Benchmark for Tl2TeI6 (P21/c)

Volume. Experiment gives 40.12 Å³/atom (diffraction). Calculations give 39.78 Å³/atom with PBE+D3, 39.63 Å³/atom with OFR2, 44.44 Å³/atom with GGA-PBE, 40.99 Å³/atom with optB88-vdW, 42.15 Å³/atom with HSE, 41.05 Å³/atom with rVV10, 36.59 Å³/atom with DFT-LDA, 38.96 Å³/atom with GGA-PBEsol, 43.64 Å³/atom with PBE0, 41.56 Å³/atom with SCAN, 41.53 Å³/atom with MS2, 40.71 Å³/atom with r²SCAN+D3, 42.4 Å³/atom with r²SCAN and 40.01 Å³/atom with optB86b-vdW.

Band gap. In the lab it is 1.47 eV (optical gap, optical). Calculations give 1.41 eV with GGA-PBEsol, 2.31 eV with G₀W₀@PBE, on the r²SCAN+rVV10 structure, 1.59 eV with r²SCAN, corrected for spin-orbit coupling, 2.25 eV with PBEsol-1/2, on the r²SCAN+rVV10 structure, 1.84 eV with PBEsol with ACBN0's U's, on the r²SCAN+rVV10 structure, 3.00 eV with PBE0, 4.34 eV with CAM-B3LYP, on the r²SCAN+rVV10 structure, 1.82 eV with r²SCAN, 1.49 eV with r²SCAN with spin-orbit coupling, on the r²SCAN+rVV10 structure, 1.68 eV with r²SCAN-L, 1.68 eV with GGA-PBE, 1.71 eV with AM05, 1.25 eV with DFT-LDA and 2.45 eV with GLLB-SC, on the r²SCAN+rVV10 structure.